{"formula": "Mo4NiPtAg2", "sg": "Pmm2", "case": "2 + 2 superlattice", "xc": "EAM (force field)", "volume [Å³ per atom]": 16}
{"formula": "BaPbSn₂O₆", "sg": "P4/mmm", "xc": "DFT (PBEsol)", "volume [Å³ per atom]": 14}
{"formula": "hcp cadmium", "experiment": "volume = 21.59 Å³/atom (diffraction)", "xc": "PET-MAD-S 1.6 (machine-learned potential)", "volume [Å³ per atom]": 22}
{"formula": "NbMoSe2S2", "sg": "Cm", "case": "1 + 1 superlattice", "xc": "PBE+D3(BJ)", "volume [Å³ per atom]": 19}